Calculated properties

Within PBE+D3, Li₂O [#225] is found to have a theoretical band gap of 5.27 eV. Experimentally, it has a band gap of 8.0 eV (single crystal).

TiRe [#221] was studied in SCAN, where its theoretical band gap equals 0.00 eV.

Si (P = 6 GPa) was studied in GW (G0W0 from PBE), where its theoretical band gap equals 0.97 eV. Measurements on Si (diamond structure, Fd-3m) at ambient pressure find a band gap of 1.12 eV.

GaAlBAs3 [P3m1] (+3% biaxial strain in the (11-20) plane, other dimensions held) was studied in DFT-PBEsol, where its theoretical band gap equals 0.00 eV.

CaGa₄ [#69] was studied in DFT-PBEsol, where its theoretical band gap equals 0.00 eV.

Within HSEsol, rock-salt PbSe [#225] is found to have a theoretical band gap of 0.63 eV. In the lab, PbSe (Fm-3m) shows a band gap of 0.26 eV (NaCl type, at L).

TiRu3Ta2 [P-3m1] was studied in DFT-r2SCAN, where its theoretical band gap equals 0.00 eV.

Within LDA+SOC, Ru₂Pt [#164] is found to have a theoretical band gap of 0.00 eV.

RbO₃Cl [#160] was studied in HSE06@PBE, where its theoretical band gap equals 6.86 eV.

Within DFT-PBEsol, TlGaPAs [#160] is found to have a theoretical band gap of 0.00 eV.

Within PBE0@PBE, rock-salt BaO is found to have a theoretical band gap of 4.09 eV. When it is measured, the band gap is 3.98 eV (NaCl structure, 2 K, direct, at X).

Within RPBE+D3, stishovite (SiO₂) (+1% axial strain in the [100] direction) is found to have a theoretical band gap of 5.12 eV. In the lab, unstrained SiO2 (P42/mnm) shows an optical gap of 8.75 eV (single crystal, 290 K, optical absorption threshold).

Within DFT-PBE, Ti₃WAl₂C₂ [#156] is found to have a theoretical band gap of 0.00 eV.

Within HSE06@PBE, chalcopyrite NaPN₂ [#122] (+4.5% (001) biaxial strain, out-of-plane dimension fixed) is found to have a theoretical band gap of 5.60 eV.

CdTe was studied in GW (G0W0 from PBEsol), where its theoretical band gap equals 1.37 eV. In experiments on CdTe (F-43m), the band gap is 1.44 eV (cubic, direct).

GaN (-3% axial strain in the [0001] direction) was studied in HSE06@PBE, where its theoretical band gap equals 3.27 eV. When unstrained GaN (wurtzite, P63mc) is measured, the band gap is 3.5 eV.

InP (-0.75% (111) biaxial strain) was studied in GLLB-SC, where its theoretical band gap equals 1.49 eV. In experiments on unstrained InP (sphalerite, F-43m), the band gap is 1.35 eV (at Γ).

Sc₃Rh₂Au [#164] was studied in rSCAN, where its theoretical band gap equals 0.00 eV.

Within r2SCAN+rVV10, ScGaN₂ [#160] is found to have a theoretical band gap of 2.49 eV.

Within DFT-HSE06, RuSi [#198] (using the FeSi cell parameters) (remark: doubtful: the step to a band edge, which was taken from another method's bands, may not hold here) is found to have a theoretical band gap of 0.47 eV.

Within DFT-PBEsol, LiTiSe2 [P-3m1] (on the lattice of LiTiS2) is found to have a theoretical band gap of 0.00 eV.

AuCu3-type YIn₃ (+1% (001) biaxial strain, out-of-plane dimension fixed) was studied in DFT-PBEsol, where its theoretical band gap equals 0.00 eV. Measurements on unstrained YIn3 (Pm-3m) find a band gap of 0 eV (a metal, no gap).

Within DFT-PBEsol, AgCuTi [#156] is found to have a theoretical band gap of 0.00 eV.

Within DFT-PBEsol, MgZnTe₂ [#115] (-1.5% (001) biaxial strain) is found to have a theoretical band gap of 1.56 eV.